Calculated properties

Within PBE+rVV10L, ordered W$_{0.25}$Mo$_{0.75}$Te$_{2}$ (space group Pmm2, No. 25) (remark: doubtful) is found to have an electron effective mass m* of 0.53 m_e. ordered MoS$_{1.5}$Se$_{0.5}$ (space group P3m1, No. 156) was studied in PW91, where its computed VBM–CBM gap equals 0.68 eV. In experiments on MoS1.5Se0.5 (alloy, P63/mmc), the optical gap is 1.79 eV (1 layer, photoluminescence). SC16 GaAs (space group Pa-3) (at 2 GPa) was studied in revPBE (remark: doubtful; without LO-TO splitting), where its maximum zone-center phonon frequency (no LO-TO splitting) equals 243 cm-1. Experimentally, GaAs (F-43m) at ambient pressure has a highest zone-centre phonon of 269.1 cm⁻¹ (polycrystal, 295 K, micro-Raman). Within r2SCAN meta-GGA, Sn5GeSi10 (space group P2) (+2% biaxial strain in the (100) plane, other dimensions held) (remark: doubtful: the gap is so narrow that the bands may be crossed or inverted) is found to have a computed smallest valence-to-conduction band gap at the same k-point of 0.110 eV.